Calculated properties

When BaHf(PO₄)₂ [No. 12] is calculated with an estimate of Ce³⁺'s light (r2SCAN+U ΔSCF and a learned potential's force constants), the predicted Stokes shift ΔS of the Ce³⁺ activator is 0.10 eV and the estimated FWHM of each of the two Ce³⁺ emission bands at 300 K is 126 meV. We ran an estimate of Ce³⁺'s light (r2SCAN+U ΔSCF and a learned potential's force constants) on Ba₂GaHP₄O₁₄ [No. 2] and found that its predicted Stokes shift ΔS of the Ce³⁺ activator is 0.25 eV and its estimated FWHM of each of the two Ce³⁺ emission bands at 300 K is 200 meV. When gadolinium gallium garnet (Gd₃Ga₅O₁₂) is calculated with an estimate of Ce³⁺'s light (PBEsol ΔSCF and a learned potential's force constants), the predicted Stokes shift ΔS of the Ce³⁺ activator is 0.31 eV and the estimated FWHM of each of the two Ce³⁺ emission bands at 300 K is 241 meV. We ran an estimate of Ce³⁺'s light (PBEsol ΔSCF and a learned potential's force constants) on BaLaGa₃O₇ [No. 35] and found that its predicted Stokes shift ΔS of the Ce³⁺ activator is 0.23 eV and its estimated FWHM of each of the two Ce³⁺ emission bands at 300 K is 200 meV. When YAlO₃ perovskite is calculated with an estimate of Ce³⁺'s light (PBEsol ΔSCF and a learned potential's force constants), the predicted Stokes shift ΔS of the Ce³⁺ activator is 0.20 eV and the estimated FWHM of each of the two Ce³⁺ emission bands at 300 K is 182 meV. We ran an estimate of Ce³⁺'s light (r2SCAN+U ΔSCF and a learned potential's force constants) on YScSi₂O₇ [No. 5] and found that its predicted Stokes shift ΔS of the Ce³⁺ activator is 0.21 eV and its estimated FWHM of each of the two Ce³⁺ emission bands at 300 K is 194 meV. When BaSn(PO₄)₂ [No. 12] is calculated with an estimate of Ce³⁺'s light (r2SCAN+U ΔSCF and a learned potential's force constants), the predicted Stokes shift ΔS of the Ce³⁺ activator is 0.10 eV and the estimated FWHM of each of the two Ce³⁺ emission bands at 300 K is 124 meV. We ran an estimate of Ce³⁺'s light (r2SCAN+U ΔSCF and a learned potential's force constants) on perovskite LaLuO₃ and found that its predicted Stokes shift ΔS of the Ce³⁺ activator is 0.31 eV and its estimated FWHM of each of the two Ce³⁺ emission bands at 300 K is 217 meV. We ran an estimate of Ce³⁺'s light (r2SCAN+U ΔSCF and a learned potential's force constants) on Y₂ZnS₄ [No. 62] and found that its predicted Stokes shift ΔS of the Ce³⁺ activator is 0.27 eV and its estimated FWHM of each of the two Ce³⁺ emission bands at 300 K is 205 meV. When beta-Lu₂Si₂O₇ is calculated with an estimate of Ce³⁺'s light (r2SCAN+U ΔSCF and a learned potential's force constants), the predicted Stokes shift ΔS of the Ce³⁺ activator is 0.17 eV and the estimated FWHM of each of the two Ce³⁺ emission bands at 300 K is 176 meV. We ran an estimate of Ce³⁺'s light (r2SCAN+U ΔSCF and a learned potential's force constants) on CaCO₃ [No. 2] and found that its predicted Stokes shift ΔS of the Ce³⁺ activator is 0.33 eV and its estimated FWHM of each of the two Ce³⁺ emission bands at 300 K is 234 meV. When Li₃GdI₃Br₃ [No. 146] is calculated with an estimate of Ce³⁺'s light (r2SCAN+U ΔSCF and a learned potential's force constants), the predicted Stokes shift ΔS of the Ce³⁺ activator is 0.09 eV and the estimated FWHM of each of the two Ce³⁺ emission bands at 300 K is 118 meV. We ran an estimate of Ce³⁺'s light (r2SCAN+U ΔSCF and a learned potential's force constants) on YF₃ [No. 165] and found that its predicted Stokes shift ΔS of the Ce³⁺ activator is 0.35 eV and its estimated FWHM of each of the two Ce³⁺ emission bands at 300 K is 236 meV. When GdBrF2 [P21/m] is calculated with an estimate of Ce³⁺'s light (r2SCAN+U ΔSCF and a learned potential's force constants), the predicted Stokes shift ΔS of the Ce³⁺ activator is 0.18 eV and the estimated FWHM of each of the two Ce³⁺ emission bands at 300 K is 166 meV. We ran an estimate of Ce³⁺'s light (r2SCAN+U ΔSCF and a learned potential's force constants) on SrZnSiS₄ [No. 40] and found that its predicted Stokes shift ΔS of the Ce³⁺ activator is 0.12 eV and its estimated FWHM of each of the two Ce³⁺ emission bands at 300 K is 135 meV. We ran an estimate of Ce³⁺'s light (r2SCAN+U ΔSCF and a learned potential's force constants) on BaCaI₄ [No. 13] and found that its predicted Stokes shift ΔS of the Ce³⁺ activator is 0.10 eV and its estimated FWHM of each of the two Ce³⁺ emission bands at 300 K is 120 meV.